SiGe (#51) was studied in MS2, where its calculated smallest direct gap equals 0.911 eV.

A (11-20) surface slab of GaAlN2 (approximately 8 Å thick) was studied in HSE06@PBE, where its calculated smallest direct gap equals 3.284 eV.

A (010)-oriented surface of Ta2O5 (#65) (19.4 Å thick layer) was studied in PBE, where its calculated smallest direct gap equals 2.029 eV. When bulk Ta2O5 (Amm2) is measured, the band gap is 4.0 eV (powder, diffuse reflectance).

Within HSE06@PBE, a nanosheet of Bi2Sb2SeTe5 (#12) (layer count 2) is found to have a calculated smallest direct gap of 0.782 eV.

Within PBE, a (100)-oriented surface of Zn5S2Se2Te (#119) (6.1 Å thick layer) is found to have a calculated smallest direct gap of 1.463 eV.

A nanosheet of In4TeSSe2 (#8) (1 ML) was studied in PBE+D3(BJ), where its calculated smallest direct gap equals 1.294 eV.

Within r2SCAN+D3(BJ), KYS2 (#166) is found to have a calculated smallest direct gap of 3.413 eV.

Within HSE06@PBE, a (110)-oriented surface of AgO4I (#121) (7.4 Å thick layer) is found to have a calculated smallest direct gap of 2.563 eV.